Computed values

Q: What does HSE06@PBE give for Sn3GeO4 (Cm, No. 8)?
A: The calculated lowest direct bandgap is 2.283 eV.

Task: estimate the Tersoff (force field) result for SiO2 (C2/c) (+0.8% biaxial strain in the (010) plane).
Answer: volume 16.2 Å³/atom
In experiments on unstrained SiO2 (C2/c), the volume is 17.22 Å³/atom (diffraction).

Q: What does BLYP+D3 give for In8Se5S3 (P3m1, No. 156)?
A: The electron effective mass m* is 0.09 m₀.

Q: What does r2SCAN give for a 2D sheet of ZrSSe (+0.5% biaxial strain in its plane) (remark: doubtful)?
A: The valence band maximum below the vacuum level is 6.19 eV.

Task: estimate the PBEsol result for NbP (P-6m2, No. 187).
Answer: volume 15.6 Å³/atom

Q: What does LAK give for InGaSb2 (Pmmn, No. 59) (at 8 GPa)?
A: The mean density of states in a window of roughly ±0.2 eV centred on E_F is 0.372 states/eV per atom.

Q: What does revTPSS give for SeMoO6 (Amm2, No. 38)?
A: The mean density of states in a window of roughly ±0.2 eV centred on E_F is 0.240 states/eV per atom.

Task: estimate the LDA (VWN) result for face-centered cubic Hf.
Answer: mean density of states in a window of roughly ±0.2 eV centred on E_F 1.521 states/eV per atom

Task: estimate the PBE result for CdSnAsBi (R3m, No. 160).
Answer: calculated bandgap energy 0.00 eV

Q: What does AM05 give for Ta3Ti2C5 (C2/m, No. 12)?
A: The mean density of states in a window of roughly ±0.2 eV centred on E_F is 0.305 states/eV per atom.

Q: What does PBE give for Cd7ZnS4Te4 (R3m) (+3% uniaxial strain along [0001], other dimensions held)?
A: The strain energy E_s is 6.803 meV per atom and the uniaxial normal stress (compression negative) is 2.409 GPa.

Task: estimate the PBE result for fcc Fe (remark: not the ground state).
Answer: elastic stiffness constant C12 148.8 GPa, elastic stiffness constant C44 181.1 GPa and largest local magnetic moment (spin contribution) 1.030 μB
In experiments on it, the C12 is 122 GPa (fcc, 1428 K), the C44 is 77 GPa (γ (fcc), single crystal, 1428 K, adiabatic, approximate) and the ordered moment is 0.7 μB (γ, for Fe, neutron diffraction).

Task: estimate the LDA (VWN) result for TaCo (Pm-3m, No. 221).
Answer: net magnetization 0.00 μB per atom

Task: estimate the vdW-DF2 result for AlB7N8 (Imm2, No. 44) (remark: doubtful: it includes the strain energy of another functional's geometry).
Answer: formation energy per atom -1.29 eV atom⁻¹

Q: What does SevenNet-l3i5 (machine-learned potential) give for Pb2CGe (Cm, No. 8) (remark: without LO-TO splitting)?
A: The highest-frequency Γ mode without LO–TO splitting is 455 cm⁻¹.

Q: What does r²SCAN+rVV10 give for VWN2Se2 (P4/mmm) (+3% biaxial strain in the (001) plane)?
A: The largest local magnetic moment (spin contribution) is 1.501 μB.

Q: What does WC give for L12 LuGa3 (+3% uniaxial strain along [111])?
A: The mean density of states in a window of roughly ±0.2 eV centred on E_F is 0.382 states/eV per atom and the average electron speed at the Fermi level is 7.782 10⁵ m/s.

Task: estimate the PBEsol result for GeSi7 (Pm).
Answer: volume 20.3 Å³/atom

Task: estimate the GW (G₀W₀@PBEsol) result for TlAuSnF6 (P3m1, No. 156).
Answer: calculated lowest direct bandgap 3.884 eV

Q: What does PBEsol+D3(BJ)-ATM give for In2PAs (P-4m2)?
A: The formation energy per atom is -0.14 eV atom⁻¹.

Q: What does HSE06@PBE give for HfZrGeSiO8 (I-4, No. 82) (+0.75% uniaxial strain along [100])?
A: The calculated lowest direct bandgap is 6.247 eV.

Q: What does GW (G₀W₀@PBEsol) give for Y2ScInN4 (P2/m, No. 10)?
A: The calculated lowest direct bandgap is 1.534 eV.

Q: What does PBEsol give for B2Nb2SO7 (Cm, No. 8)?
A: The smallest first-neighbour distance of sulfur is 1.890 Å and the longest S bond length in the first coordination shell is 1.890 Å.

Task: estimate the PBEsol result for Li4Rh2HgPb (R3m, No. 160) (on the lattice of Li4Rh2ZnPb).
Answer: avg. NN distance r_NN 2.602 Å and Hg-site bond length averaged over the 8 nearest neighbours 2.642 Å